Simulation summary

r2SCAN+rVV10 run on GeBi2Sb2I2 in R-3m, -2.4% biaxial strain in the (0001) plane, other dimensions held (remark: doubtful: the gap is so narrow that the bands may be crossed or inverted) finished: calculated band gap = 0.10 eV
SCAN run on BAlAsSb in Pmm2, uniaxial strain ε = +1.5% along [010] finished: calculated band gap = 0.00 eV
PW91 run on RuNiAl2 in P4/mmm, uniaxial strain ε = +0.8% along [001] finished: calculated band gap = 0.00 eV
GW (G₀W₀@PBE) run on cubic CsSnBr3 in Pm-3m finished: calculated band gap = 1.10 eV
HSE06@PBE run on LiAuS in Fddd finished: calculated band gap = 2.14 eV
HSE06 run on Ba2ZrTiO6 in P4/mmm, +1.2% equibiaxial strain in (001) finished: calculated band gap = 3.67 eV; vs measured: unstrained Ba2ZrTiO6 (alloy, Pm-3m): band gap = 3.3 eV (diffuse reflectance)
HSE06 run on ordered Mg0.5Cd0.5Se in R3m finished: calculated band gap = 2.08 eV
GW (G₀W₀@PBE) run on cubic CaSnO3 finished: calculated band gap = 3.54 eV; vs measured: CaSnO3 (Pnma): band gap = 4.6 eV (powder, diffuse reflectance)
PBE run on A15 Nb3Pt in Pm-3n, +2% strain along the [110] axis, no transverse cell relaxation finished: calculated band gap = 0.00 eV; vs measured: unstrained Nb3Pt (A15, Pm-3n): band gap = 0 eV (a metal, no gap)
r²SCAN run on Pb2FeHgO4 in P4/mmm finished: calculated band gap = 0.00 eV
PBE run on Ca2TiSiO6 in P4/mmm, P4/mmm configuration, 67% heteroatomic pairs finished: calculated band gap = 2.29 eV
HSE06 run on ScNbO4 in Cmmm finished: calculated band gap = 3.56 eV; vs measured: ScNbO4 (monoclinic wolframite-type, P2/c): band gap = 4.8 eV (powder, UV-vis diffuse reflectance)
WC run on PtCu in P4/mmm, pressurized to 9 GPa finished: calculated band gap = 0.00 eV
LDA run on YInAlN3 in P3m1 finished: calculated band gap = 1.49 eV
r²SCAN run on HgZn2SeTe2 in P3m1 finished: calculated band gap = 0.19 eV
PBEsol run on Tl2Ga2SeTe3 in Fmm2 (remark: doubtful: the k-points may have missed a band edge, or a crossing of bands) finished: calculated band gap = 0.18 eV
PBE run on YPb2BiO6 in Fm-3m finished: calculated band gap = 1.94 eV
MS2 run on Ga2SeS, sheet finished: calculated band gap = 2.56 eV
PBE run on IrCuF8 in Imm2, uniaxial strain ε = -2.25% along [100] (remark: doubtful: the gap is so narrow that the bands may be crossed or inverted) finished: calculated band gap = 0.07 eV
AM05 run on WZ InP, uniaxial strain ε = -1.6% along [1-100] finished: calculated band gap = 0.67 eV; vs measured: InP (P63mc): band gap = 1.42 eV (nanostructure, 300 K, photoluminescence)
PBE0@PBE run on zinc-blende ZnS finished: calculated band gap = 4.15 eV; vs measured: band gap = 3.8 eV (cubic, single crystal)
GW (G₀W₀@PBE) run on Li2NbBiO6 in R3 finished: calculated band gap = 2.72 eV
GFN1-xTB (tight binding) run on 24R-SiC in R3m finished: calculated band gap = 2.13 eV; vs measured: band gap = 2.73 eV (24R, indirect, exciton energy gap (exciton binding energy not added), low temperature, optical absorption and luminescence)
optB88-vdW run on ordered Ge1.5Si1.5N4 in P-6, +0.5% equibiaxial strain in (0001) finished: calculated band gap = 2.92 eV
HSE06@PBE run on ordered Mg0.5Hg0.5F2 in Cmmm, -1.6% equibiaxial strain in (100) finished: calculated band gap = 4.20 eV
WC run on In2Al4Sb3As3 in Cm finished: calculated band gap = 0.31 eV
HSEsol run on CaAlSiH in P3m1 finished: calculated band gap = 0.83 eV
PBE0@PBE run on AlSb in F-43m, pressurized to 4.5 GPa finished: calculated band gap = 2.28 eV; vs measured: AlSb (F-43m) at ambient pressure: band gap = 1.58 eV (indirect)
HSE06 run on Pb4S3Se in R-3m finished: calculated band gap = 0.74 eV
PBE run on RbYHf2O6 in P4/mmm, lattice fixed to that of KYHf2O6 finished: calculated band gap = 3.04 eV
r²SCAN run on Ag2CuSn in P3m1, pressurized to 10 GPa finished: calculated band gap = 0.00 eV
LDA run on W5HfSi9 in Fmm2 finished: calculated band gap = 0.00 eV